DFT results

As measured, SbNbO4 (stibiocolumbite, Pna21) has a density of 5.68 g/cm³ (calculated from unit cell, X-ray). At the PBE level, orthorhombic SbNbO4 (Pmn21, no. 31) shows a mass per unit volume of 3.972 g cm⁻³, an average nearest-neighbour interatomic distance of 1.920 angstrom, a lattice constant a of 3.969 angstrom, a b lattice parameter of 6.377 angstrom, a lattice parameter c of 9.208 angstrom and a mean bond length between the Sb site and its 5 nearest neighbours of 2.263 angstrom. At the r2SCAN level, monoclinic Cr4Bi2O11 (C2/m, no. 12) shows a largest on-site spin moment of 2.330 μB. At the PBE level, tetragonal YFeAsS (P4/nmm, no. 129) shows a formation energy from the elements of -0.91 eV per atom. Experimentally, MgSiN2 (Pna21) at ambient pressure has a band gap of 5.6 eV (X-ray emission and absorption). According to PW91, trigonal MgSiN2 (P3m1, no. 156) (at p = 12 GPa) has a computed energy band gap of 1.79 eV. At the optB88-vdW level, monoclinic Ga2In5Ag3Au2 (Cm, no. 8) shows a computed energy band gap of 0.00 eV. As measured, CdTe (F-43m) has a band gap of 1.56 eV (0 K). At the MS2 level, zinc-blende CdTe (F-43m, no. 216) shows a computed min. direct gap of 1.019 eV. Experiment gives YAs (Fm-3m) a density of 5.59 g/cm³ (cubic) and a = 5.786 Å (NaCl type). At the PBE level, rock-salt YAs (Fm-3m, no. 225) shows a mass per unit volume of 5.502 g cm⁻³, an average nearest-neighbour interatomic distance of 2.913 angstrom, a lattice constant a of 5.826 angstrom and a mean bond length between the Y site and its 6 nearest neighbours of 2.913 angstrom. According to PBE, rhombohedral AlGaP2 (R3m, no. 160) has a formation energy from the elements of -0.53 eV per atom. At the PBEsol level, tetragonal TiCaBaO4 (I4mm, no. 107) ((100) biaxial strain, ε∥ = +1.6%, ε⊥ = 0) shows an average nearest-neighbour interatomic distance of 2.124 angstrom, a shortest Ba–neighbor distance in the first coordination shell of 2.538 angstrom and a distance from Ba to its farthest first-shell neighbor of 2.844 angstrom. In experiments on unstrained GaInO3 (β-Ga2O3 type, C2/m), the band gap is 3.3 eV (approximate). At the HSE06@PBE level, rhombohedral GaInO3 (R3c, no. 161) (ε_biax = +2% in the (10-10) plane) shows a computed min. direct gap of 3.111 eV. According to PBE+D3, Li2N2S3O3 (C2) (+2% uniaxial strain along [100]) has an electron band mass of 1.34 m0. Experiment gives unstrained ZnGeN2 (Pna21) a volume of 11.40 Å³/atom (diffraction). According to PET-OMat-S (machine-learned potential), orthorhombic ZnGeN2 (Pna21, no. 33) (ε_biax = -3% in the (001) plane) has an atomic volume of 11.2 Å³ per atom.